{"compound": "Hf4BN2", "space_group": "Cmcm, no. 63", "method": "the RPA on the volume (on r2SCAN's orbitals)", "RPA equilibrium volume [Å^3/atom]": 13.45}
{"compound": "B8O", "space_group": "Cm", "method": "r2SCAN meta-GGA", "cell volume per atom [Å^3/atom]": 7.4}
{"compound": "C36 NbZn2", "space_group": "P63/mmc", "system": "(20-21) surface", "method": "r2SCAN meta-GGA", "surface energy per unit area [J m⁻²]": 2.09}
{"compound": "rock-salt CaS", "method": "r2SCAN meta-GGA", "D_calc [g/cm³]": 2.60, "cohesive energy Ec [eV per atom]": 4.98, "experiment": "density = 2.59 g/cm³ (oldhamite, cubic), cohesive energy = 222 kcal/mol"}
{"compound": "AlFeLiH6", "space_group": "R3, no. 146", "method": "HSE06 hybrid DFT", "calculated lowest direct bandgap [eV]": 3.23}
{"compound": "Cu2CaO4", "space_group": "I41/a, no. 88", "method": "r2SCAN meta-GGA", "bulk elastic modulus [GPa]": 132}
{"compound": "TaPbSe2", "space_group": "P-6m2, no. 187", "method": "r2SCAN meta-GGA", "calculated band gap [eV]": 0.00, "experiment": "band gap = 0 eV (a metal, no gap)"}
{"compound": "YRb3F6", "space_group": "I4/mmm, no. 139", "method": "G0W0@r2SCAN", "calculated smallest vertical QP gap minus fundamental QP gap (G₀W₀ without e–h interaction) [eV]": 0.02}
{"compound": "AlCo6Mn5", "space_group": "Cmmm, no. 65", "method": "r2SCAN meta-GGA", "D_calc [g/cm³]": 7.95, "energy above the lowest-energy combination of other phases [meV/atom]": 50, "cohesive energy Ec [eV per atom]": 4.20, "DOS at EF [per eV per atom]": 0.58}
{"compound": "Nb2SrO4", "space_group": "Pbcm, no. 57", "method": "r2SCAN meta-GGA", "D_calc [g/cm³]": 5.97, "energy above the lowest-energy combination of other phases [meV/atom]": -28, "cohesive energy Ec [eV per atom]": 6.61}
{"compound": "Ba4Bi2O", "space_group": "I4/mmm", "method": "r2SCAN+rVV10", "shear modulus μ [GPa]": 22, "elastic modulus (E) [GPa]": 55}
{"compound": "sulvanite-type TaCu3Te4", "method": "DD-r2SCANH with spin-orbit coupling", "calculated band gap [eV]": 1.70}